DFT results

| Formula | Space group | System | Method | Remark | Result | measured |
|---|---|---|---|---|---|---|
| AgCuAlInTe4 | I-4, No. 82 | - | HSE06 hybrid DFT | - | computed band gap E_g 1.02 eV | - |
| MnRu5Al4 | P4/mmm | - | MACE-MPA-0 (machine-learned potential) | - | bulk elastic modulus 211 GPa | - |
| Cu2NiSn | P4/mmm | - | CHGNet 0.3.0 (machine-learned potential) | - | wavenumber of the lowest-lying optical phonon at the Brillouin zone centre (negative if imaginary) 68.29 cm-1 | - |
| Au6SnBi | Pmm2, No. 25 | - | DFT (PBEsol) | - | wavenumber of the lowest-lying optical phonon at the Brillouin zone centre (negative if imaginary) 23.11 cm-1 | - |
| C2N2Te | Cmce, No. 64 | - | HLE16 | - | computed band gap E_g 3.00 eV | - |
| Ga2Al3BAs6 | Cm, No. 8 | biaxially strained by +1.2% in the (010) plane | DFT (PBEsol) | - | orientationally averaged effective hole mass (harmonic average) 0.147 m_0; elastic strain energy 3.144 meV atom⁻¹; average in-plane stress (σ_xx + σ_yy)/2 (tensile > 0) 1.989 GPa | - |
| Hf2Mn3Fe | R-3m, No. 166 | - | r2SCAN meta-GGA | - | atomic volume 14.3 Å³/atom | - |
| C14H12CoN2O10 | P-1, No. 2 | under 8 GPa | mTASK | - | maximum atom-resolved spin moment 0.038 μ_B | - |
| NiTeBr | C2/m, No. 12 | - | rMS-RPBEl | - | DOS within ~0.2 eV of E_F 0.792 states/eV per atom | - |
| Nb3MoRu2 | P4/mmm, No. 123 | -1.5% uniaxial strain parallel to [001] | revTPSS | - | elastic strain energy 3.733 meV atom⁻¹; uniaxial stress (tension positive) -4.623 GPa | - |
| MnAg3Se4 | I-42m | spins alternating (101) planes | r2SCAN meta-GGA | doubtful: it includes the strain energy of another functional's geometry | energy difference ΔE with respect to the ferromagnetically initialised state 89.71 meV per Mn atom | - |
| AsS2 | C2/m, No. 12 | - | rev-vdW-DF2 | - | computed smallest direct gap 1.007 eV | - |
| InBi3STe5 | Cm, No. 8 | - | BEEF-vdW | - | ΔE_f -0.28 eV atom⁻¹ | - |
| Pb4CdS4Te | I4/m | - | r2SCAN meta-GGA | - | computed smallest direct gap 1.270 eV | - |
| TaNb4TiC3 | Cm, No. 8 | - | mBEEF | - | computed band gap E_g 0.00 eV | - |
| V2WFe2 | R-3m | - | MACE-MPA-0 (machine-learned potential) | - | Hill shear modulus 77.97 GPa; E_Hill 206.5 GPa; elastic stiffness constant C11 332.4 GPa; elastic stiffness constant C12 172.2 GPa; elastic stiffness constant C13 132.3 GPa; elastic stiffness constant C33 252.3 GPa | - |
| Mg2Hg3Zn2Se7 | R3m, No. 160 | - | HSE06 hybrid DFT | - | ΔE_f -0.76 eV atom⁻¹ | - |
| Sn4GeSi3 | P3m1, No. 156 | - | vdW-DF3-opt2 | - | DOS within ~0.2 eV of E_F 0.265 states/eV per atom | - |
| LaCoAs | I4_1md, No. 109 | - | DFT-LDA | - | DOS within ~0.2 eV of E_F 0.972 states/eV per atom | - |
| SrGaTaO5 | C2/c, No. 15 | - | DFT (PBEsol) | - | bulk elastic modulus 112 GPa | - |
| LaCuF6 | R-3, No. 148 | - | MVS | - | maximum atom-resolved spin moment 1.192 μ_B | - |
| SnZrS2Se2 | - | sheet, on the lattice of SnGeS2Se2 | DFT-LDA | doubtful | work function Φ 5.95 eV | - |
| Mn2Rh3Ge | P-3m1, No. 164 | under 6 GPa | DFT (PBEsol) | - | net magnetization 1.49 μB/atom | - |
| Pt4PdNi5 | P4/mmm | - | EAM (force field) | - | elastic stiffness constant C44 86.58 GPa; Hill-averaged Poisson ratio 0.372; aggregate compressional wave velocity V_P 4.227 km s⁻¹; shear sound speed (polycrystalline) 1.910 km s⁻¹; Debye temperature Θ_D from the average sound velocity 274.9 K | - |
| PtAg3 | Pm-3m | +2.4% shear strain between [001] and [110] | r2SCAN-L | - | DOS within ~0.2 eV of E_F 0.257 states/eV per atom; mean Fermi speed 9.331 10⁵ m/s; elastic strain energy 1.376 meV atom⁻¹; shear stress τ 1.184 GPa | - |
| Pu2Pt2Pb | P4/mbm | - | HISS | - | DOS within ~0.2 eV of E_F 0.398 states/eV per atom; spin polarisation of the electronic states near the Fermi level 26.73 %; maximum atom-resolved spin moment 4.790 μ_B | - |
| Ba2SrV3O9 | P1, No. 1 | - | PBE+U | - | ΔE_f -2.90 eV atom⁻¹ | - |
| tungsten(IV) sulfide (WS2) | P-6m2, No. 187 | biaxially strained by +1.5% in the (0001) plane | rev-vdW-DF2 | - | orientationally averaged effective hole mass (harmonic average) 0.688 m_0; elastic strain energy 6.887 meV atom⁻¹; average in-plane stress (σ_xx + σ_yy)/2 (tensile > 0) 4.035 GPa | WS2 (single layer, P63/mmc): hole mass = 0.39 m_e (monolayer, film, 300 K, parabolic fit of ARPES bands) |
| Mg3SiO | Pm-3m | - | vdW-DF-C09 | - | atomic volume 15.1 Å³/atom | - |
| Sr2HfZrF12 | C222, No. 21 | - | DFT (PBEsol) | - | orientationally averaged effective hole mass (harmonic average) 3.194 m_0 | - |
| copper cadmium tin selenide (Cu2CdSnSe4) | C2, No. 5 | - | rev-vdW-DF2 | - | reflectance R at λ = 589 nm 38.61 %; real refractive index (589 nm) 2.485; k at 589 nm 2.012; real refractive index (193 nm) 1.163; k at 193 nm 1.806 | - |
| Np2Te5 | P4_2/nmc, No. 137 | +1.5% uniaxial strain parallel to [110] | r2SCAN meta-GGA | - | net magnetization 0.98 μB/atom | - |